Simulation summary

| Formula | Space group | Case | Method | Result | observed |
|---|---|---|---|---|---|
| calcium peroxide | #139 | pressurized to 4 GPa | HSE | lattice constant a 3.257 Å; lattice constant c 6.578 Å; density 3.429 g/cm³; mean distance to the nearest neighbour 1.789 Å; shortest distance from Ca to its first shell of neighbours 2.418 Å; longest distance from Ca to its first shell of neighbours 2.552 Å | CaO2 (C11, I4/mmm) at ambient pressure: a = 3.54, c = 5.91 Å; CaO2 (I4/mmm) at ambient pressure: density 3.23 g/cm³ |
| C$_{12}$H$_6$N$_2$O$_2$S | #14 | pressurized to 6 GPa | HSE06+D3 | lattice constant a 4.054 Å; lattice constant b 20.07 Å; lattice constant c 10.38 Å; density 1.990 g/cm³; mean distance to the nearest neighbour 1.211 Å; shortest distance from H to its first shell of neighbours 1.076 Å | C12H6N2O2S (P21/c): a = 4.43 Å (single crystal, 120 K, single-crystal X-ray diffraction, on the paper's own axes) |
| MoRuCo | #38 | - | r²SCAN | lattice constant a 4.225 Å; lattice constant b 2.670 Å; lattice constant c 13.87 Å; density 10.87 g/cm³; mean distance to the nearest neighbour 2.567 Å; shortest distance from Mo to its first shell of neighbours 2.554 Å | - |
| HfZr$_4$N$_5$ | #139 | - | r²SCAN | lattice constant a 3.232 Å; lattice constant c 22.88 Å; density 8.524 g/cm³; mean distance to the nearest neighbour 2.271 Å; shortest distance from Zr to its first shell of neighbours 2.286 Å; longest distance from Zr to its first shell of neighbours 2.318 Å | - |